DFT results

compound & symmetry & system & theory & remark & highest phonon wavenumber at q = 0 (without LO–TO splitting) [cm^-1] & experiment \\
\hline
platinum iridium germanide PtIr$_{3}$Ge$_{4}$ & Pm & - & PET-OMat-S (machine-learned potential) & without LO-TO splitting & 256 & - \\
strontium manganese osmium oxide Sr$_{2}$MnOsO$_{6}$ & P4/mmm & - & PET-OMat-S (machine-learned potential) & without LO-TO splitting & 669 & - \\
ruthenium silicide RuSi$_{2}$ & Fm$\bar{3}$m & cell parameters taken from CoSi$_{2}$ & SevenNet-0 (machine-learned potential) & without LO-TO splitting & 350 & - \\
niobium(IV) carbide (NbC) & P6$_{3}$/mmc & - & CHGNet 0.3.0 (machine-learned potential) & without LO-TO splitting & 571 & - \\
lanthanum diiodide (LaI$_{2}$) & - & 2D slab & PBE & without LO-TO splitting & 134 & - \\
θ-aluminium oxide & - & uniaxial [010] strain of +1%, laterally clamped & rigid-ion Morse (force field) & without LO-TO splitting & 924 & unstrained Al2O3 (corundum, R-3c): highest zone-centre phonon = 751 cm⁻¹ (ceramic, Raman backscattering) \\
TiSi3O8 & Immm & - & PBE & without LO-TO splitting & 892 & - \\
strontium platinum arsenide SrPtAs & P6$_{3}$/mmc & uniaxial [1$\bar{1}$00] strain of -3.6%, laterally clamped & PET-OMat-S (machine-learned potential) & without LO-TO splitting & 231 & - \\
D022-TiGa$_{3}$ & - & - & PBE & without LO-TO splitting & 261 & - \\
hafnium tin oxide HfSnO$_{4}$ & Cmmm & - & PBE & without LO-TO splitting & 738 & - \\
EuGe2-type calcium disilicide & - & (11$\bar{2}$0) plane strained biaxially by -2.25%, remaining dimensions unchanged & LDA & without LO-TO splitting & 469 & unstrained CaSi2 (layered Zintl phase, R-3m): highest zone-centre phonon = 415 cm⁻¹ (powder, Raman spectroscopy) \\
Al$_{2}$AsBi & P3m1 & - & r2SCAN & without LO-TO splitting & 345 & - \\
ZrTa5CN5 & P3m1 & - & PET-MAD-S 1.6 (machine-learned potential) & without LO-TO splitting & 709 & - \\
rocksalt titanium(IV) carbide & Fm$\bar{3}$m & - & PBE & without LO-TO splitting & 513 & - \\
lithium strontium tin sulfide Li$_{2}$SrSnS$_{4}$ & I$\bar{4}$2m & +2.4% [100] uniaxial strain & r2SCAN & without LO-TO splitting & 366 & - \\
LaB2 & P6/mmm & - & PBE & without LO-TO splitting & 595 & - \\
zircon thorium orthogermanate & - & -1% [100] uniaxial strain & PBEsol & without LO-TO splitting & 811 & - \\
Th-Ag compound Th$_{2}$Ag & I4/mcm & - & PET-OMat-S (machine-learned potential) & without LO-TO splitting & 151 & - \\
GdN & Fm-3m & - & PBEsol & without LO-TO splitting & 157 & - \\
HfSn3O8 & Cmmm & - & PBE & without LO-TO splitting & 729 & - \\
CuAlSi$_{2}$N$_{4}$ & I$\bar{4}$ & - & PET-OMAD-S+D3(BJ) (machine-learned potential) & without LO-TO splitting & 885 & - \\
strontium tin lead oxide Sr$_{2}$SnPbO$_{6}$ & Fm$\bar{3}$m & - & MACE-MPA-0+D3(BJ) (machine-learned potential) & without LO-TO splitting & 771 & - \\
GeSi$_{5}$C$_{6}$ & P31m & cell parameters taken from SnSi$_{5}$C$_{6}$ & PBEsol & without LO-TO splitting & 787 & - \\
hafnium molybdenum nitride HfMoN$_{2}$ & P$\bar{3}$m1 & - & PBEsol & without LO-TO splitting & 581 & - \\